We ran DFT-r2SCAN on Ti6MnP2 (space group P-62m) and found that its density of states within about 0.2 eV of the Fermi level is 1.087 states/eV per atom. We ran DFT-r2SCAN on monoclinic C3NV2Zr2 (space group C2/m) and found that its density of states within about 0.4 eV of the Fermi level is 0.396 states/eV per atom. When Cu2FeSiS4 (space group Pmn21) is calculated with SOGGA11, the largest spin moment on one atom is 3.167 μB. Measurements on it find an ordered moment of 2.9 μB (for Fe, give or take 0.1, at 2 K, by neutron diffraction, on a powder). When Ir substituting for Co (site 1 of 3) in Rh2Co5 (space group R-3m) (5% Ir) is calculated with MVS, the density of states within about 0.4 eV of the Fermi level is 0.988 states/eV per atom, the spin polarisation near the Fermi level is -62.41 %, the net spin moment of the cell is 41.69 μB and the largest spin moment on one atom is 2.021 μB.